Compound, Symmetry, Theory, Volume per atom [Å^3/atom], measured
C9H8N2O2S, P21, r²SCAN+rVV10, 10.0, "volume 10.69 Å³/atom (160 K, diffraction)"